Calculated properties

[LDA] TiMnTe4 (P-3m1), at 2 GPa: magnetic moment = 0.43 μB/atom
[PBEsol] Y₄As₃Sb (Cmmm, #65): volume = 25.0 Å³/atom
[PET-OMat-S (machine-learned potential)] K₂MoF₅ (P4/mmm, #123) (remark: not the ground state): elastic constant C11 = 30.16 GPa, elastic constant C12 = 5.17 GPa, elastic constant C13 = 5.29 GPa, elastic constant C33 = 131.9 GPa, elastic constant C44 = -5.30 GPa
[HSE06] Pd2AgSn (P4/mmm): computed band gap = 0.00 eV
[HSE12] CdHgS₂ (P3m1, #156): volume = 25.6 Å³/atom
[PET-OMat-S (machine-learned potential)] BeZnS₂ (P4̄m2, #115): volume = 17.2 Å³/atom
[r2SCAN] yttrium orthoaluminate (YAlO₃) (R3̄c, #167): volume = 10.1 Å³/atom [measured: YAlO3 (P63/mmc): volume = 12.34 Å³/atom (diffraction)]
[PET-OMAD-S (machine-learned potential)] copper indium telluride (CuInTe₂) (I4̄2d, #122), under biaxial strain of -0.5% in the (110) plane: volume = 29.6 Å³/atom [measured: unstrained CuInTe2 (I-42d): volume = 29.33 Å³/atom (diffraction)]
[r2SCAN+SOC] Hf₂WAl₃ (R3̄m, #166): formation energy = -0.40 eV/atom
[r2SCAN] In₂Al₂PAs₃ (P3m1, #156), under biaxial strain of -2.4% in the (101̄0) plane: computed smallest direct gap = 1.321 eV
[r2SCAN+SOC] HfTi4NbN6 (P4/mmm) (remark: doubtful: it includes the strain energy of another functional's geometry): formation energy = -1.78 eV/atom
[sX-LDA] SnGeS4 (I-4), +3% biaxial strain in the (100) plane: volume = 25.3 Å³/atom
[HSE06+D3] Ga₂TeSe (P6̄m2, #187) (remark: without LO-TO splitting): highest zone-center phonon = 300 cm-1
[PET-MAD-S 1.6 (machine-learned potential)] Zr₂Cu₂GeSiP₂ (P4̄m2, #115) (remark: without LO-TO splitting): highest zone-center phonon = 311 cm-1
[HISS+SOC] Li₂Ga₂Se₃S (C2, #5): volume = 22.2 Å³/atom
[PBEsol] TiTa₂WN₄ (P3m1, #156): formation energy = -1.22 eV/atom
[PBEsol] MgBe₂F₆ (P3̄1m, #162): lowest optical phonon at the zone centre (negative if imaginary) = 184.4 cm⁻¹, mean electronic relative permittivity = 2.216, long-wavelength refractive index (mean over directions) = 1.489, birefringence (extraordinary less ordinary index) = -0.018
[WC] Rb2CdF2Cl2 (I4/mmm): formation energy = -2.26 eV/atom
[HSE06] Ba2LaNbO6 (I4/m): computed smallest direct gap = 4.718 eV
[LDA] ScNi4Ga (Cmmm): density of states within about 0.2 eV of the Fermi level = 0.578 states/eV per atom
[r2SCAN] rock-salt lead telluride (Fm3̄m, #225), +1.2% strain applied along the [111] axis: energy relative to the unstrained cell = 0.645 meV/atom, uniaxial stress, positive in tension = 0.499 GPa
[HSE06] ScCuCo₂C (P4/mmm, #123) (remark: doubtful: the cells may be in different spin or electronic states, so their differences needn't come from the stated change): density of states within about 0.4 eV of the Fermi level = 0.210 states/eV per atom, highest zone-centre vibration of the computed cell = 740.6 cm⁻¹
[r2SCAN] NbCoPdSi₂ (I4̄m2, #119) (remark: without LO-TO splitting): highest zone-center phonon = 554 cm-1
[r2SCAN] Hg₂SSe (I4̄2d, #122) (remark: doubtful: two programs disagree under PBEsol): formation energy = -0.22 eV/atom
[HSEsol] MgNi (P4/mmm) (remark: without LO-TO splitting): highest zone-center phonon = 290 cm-1
[PET-OMAD-S (machine-learned potential)] Pt2CoAl3 (P4/mmm): lowest optical phonon at the zone centre (negative if imaginary) = 56.32 cm⁻¹
[PBEsol] BeCd₂Zn₂Se₅ (Imm2, #44): bulk modulus = 62 GPa
[LDA] Cs₂SnPbSb₂ (Pm, #6): volume = 38.9 Å³/atom
[SG4] LaCo₂B₂ (I4/mmm, #139), at a pressure of 12 GPa: resistivity times mean free path, ρλ (along c) = 8.307 10⁻¹⁶ Ω m²
[PET-OMAD-S (machine-learned potential)] PbGeO₄ (P4̄2₁m, #113) (remark: without LO-TO splitting): highest zone-center phonon = 715 cm-1
[HSE06+D3(BJ)] Hf₂Se₃Te (P3m1, #156): lowest optical phonon at the zone centre (negative if imaginary) = 27.29 cm⁻¹
[SCAN+rVV10] TiPdGe (P6₃/mmc, #194) (remark: doubtful): density of states within about 0.2 eV of the Fermi level = 0.719 states/eV per atom